Computed values

rhombohedral Fe3O8SbZn2 in R-3m by r2SCAN -> energy of formation -1.56 eV per atom
trigonal ordered Hf0.75Ti0.25Pd3 in P-3m1 by r2SCAN -> volume 15.5 Å³ per atom
AgBi2Sb in Pmmm by PBEsol -> density of states within about 0.2 eV of the Fermi level 0.451 states/eV per atom
monoclinic HfPtTe4 in C2/m by r²SCAN+D3(BJ) -> density of states within about 0.2 eV of the Fermi level 0.261 states/eV per atom
tetragonal Ag5MgSr in I-4m2, (001) plane strained biaxially by +1% by r²SCAN-L -> density of states within about 0.2 eV of the Fermi level 0.378 states/eV per atom
monoclinic As2Be in C2/c, (001) plane strained biaxially by +0.8% by r2SCAN -> hole mass (harmonic mean over directions) 0.192 m_e, energy relative to the unstrained cell 1.069 meV/atom, mean in-plane stress, positive in tension 1.144 GPa
orthorhombic Co3CuZr8 in C222, (010) plane strained biaxially by +1%, remaining dimensions unchanged by MACE-MPA-0 (machine-learned potential) -> energy relative to the unstrained cell 2.835 meV/atom, mean in-plane stress, positive in tension 2.381 GPa
Al3B2Sb5 in I-4m2 by PET-MAD-S 1.6+D3(BJ) (machine-learned potential) -> volume 24.2 Å³ per atom
orthorhombic NbPtSi3Ti in Amm2 by PET-OMat-S (machine-learned potential) -> volume 15.8 Å³ per atom
tetragonal Cl4FK2Mn in P4/mmm by PBEsol -> reflectance at 589 nm 11.00 %, refractive index at 589 nm 1.978, extinction coefficient at 589 nm 0.148, refractive index at 193 nm 1.790, extinction coefficient at 193 nm 0.194
orthorhombic Ca3GeO in Imma, +1% strain applied along the [100] axis by HSE06 -> calculated smallest direct gap 0.583 eV, energy relative to the unstrained cell 0.808 meV/atom, uniaxial stress, positive in tension 1.223 GPa [experiment: unstrained Ca3GeO (Imma): band gap = 0.8 eV (powder, diffuse reflectance)]
trigonal MnO6SrTe in P312 by PBEsol -> mean electron mass 0.90 electron masses
orthorhombic Al6GdY2Zn6 in Fmmm by PBEsol -> bulk modulus 89 GPa
NiAs-type AlAs in P63/mmc, +2% uniaxial strain along [0001] by TPSS -> volume 18.5 Å³ per atom [experiment: unstrained AlAs (F-43m): volume = 22.67 Å³/atom (diffraction)]
Sb3Se3O in P63/m by MS2 (remark: doubtful) -> density of states within about 0.4 eV of the Fermi level 0.279 states/eV per atom
rhombohedral MgSe5Sn4 in R-3m by r2SCAN -> volume 26.1 Å³ per atom
C5H7N11O6 in P-1, at 0.5 GPa by HSE06+D3(BJ) (remark: doubtful) -> hole mass (harmonic mean over directions) 4.444 m_e
rhombohedral CuNbO3 in R-3, cell parameters taken from MnNbO3 by HSE06 -> calculated smallest direct gap 2.409 eV [experiment: unstrained CuNbO3 (C2/m): smallest direct gap = 2.09 eV (powder, diffuse reflectance)]
Sc2MnTeO8 in Cmmm, spins ferromagnetic by TASK -> largest spin moment on one atom 3.150 μB, median energy of the optical transitions 6.930 eV
trigonal Hf3Se9TeV2 in P3m1 by rVV10 -> volume 24.5 Å³ per atom
monoclinic ordered Ta0.5Nb0.5C in Cm by r2SCAN -> lattice constant a 10.50 Å, lattice constant b 3.168 Å, lattice constant c 8.931 Å, density 11.04 g/cm³, mean distance to the nearest neighbour 2.224 Å, β of the conventional cell 115.1 °
tetragonal CO2 in P4_2/mnm, P = 1 GPa by r²SCAN+rVV10 -> lattice constant c 4.552 Å, density 1.942 g/cm³, mean distance to the nearest neighbour 1.160 Å, shortest distance from C to its first shell of neighbours 1.160 Å, longest distance from C to its first shell of neighbours 1.160 Å [experiment: CO2 (dry ice, Pa-3) at ambient pressure: density = 1560 kg/m³, or 1.56 g/cm³]
tetragonal HgInPd10Se2 in I4/mmm, (001) plane strained biaxially by +2% by PET-MAD-S 1.6 (machine-learned potential) -> volume 16.8 Å³ per atom
monoclinic MnN2Se2 in C2/m, parallel spin configuration by HSE06 -> calculated band gap 0.00 eV